## Ti$_{4}$CrN$_{3}$ in P6$_{3}$/mmc
PET-OMat-S (machine-learned potential) results
energy of formation: -1.29 eV/atom

## WC-type TaC
r²SCAN results
density of states within about 0.2 eV of the Fermi level: 0.775 states/eV per atom
mean Fermi velocity: 3.857 10⁵ m/s

## VSiC2 in P3m1
r²SCAN results
lowest optical phonon at the zone centre (negative if imaginary): 115.2 cm⁻¹

## CuInSn$_{2}$O$_{6}$ in Pmm2, ε_[001] = +1.2%, uniaxial
MACE-MPA-0 (machine-learned potential) results
volume: 14.7 Å³/atom

## YAgOTe in R3m
PBE results
remark: doubtful
density of states within about 0.2 eV of the Fermi level: 0.260 states/eV per atom

## K$_{4}$SbNbO$_{6}$ in P3
r²SCAN results
volume: 17.3 Å³/atom

## PbSnCS in P3m1
LDA results
lowest optical phonon at the zone centre (negative if imaginary): 20.16 cm⁻¹

## Ga$_{2}$InAsSb$_{2}$ in Imm2
PET-OMat-S (machine-learned potential) results
bulk modulus: 45 GPa

## Fe4As in Pm-3m
LDA results
energy of formation: 1.07 eV/atom

## Gd4PtPb in F-43m
PBE+U results
energy of formation: -0.60 eV/atom

## hcp Cu in P6$_{3}$/mmc, biaxial ε$_{∥}$ = +2%, (0001) plane
PBEsol results
remark: doubtful
energy relative to the unstrained cell: 8.207 meV/atom

## Y$_{3}$Cu$_{2}$ in P6$_{3}$/m
PBEsol results
volume: 23.1 Å³/atom

## VMnAs in P4/nmm
PBEsol results
volume: 13.5 Å³/atom
observed: volume = 14.97 Å³/atom (diffraction)

## NiIn$_{2}$O$_{4}$ spinel
rVV10 results
volume: 13.2 Å³/atom

## In$_{2}$GaSb$_{3}$ in Cc, biaxial ε$_{∥}$ = +0.5%, (010) plane
r²SCAN results
energy relative to the unstrained cell: 0.462 meV/atom
mean in-plane stress, positive in tension: 0.458 GPa

## CdZn2S2Se in P3m1, on the lattice of MgZn2S2Se
PBEsol results
hole mass (harmonic mean over directions): 0.283 m_e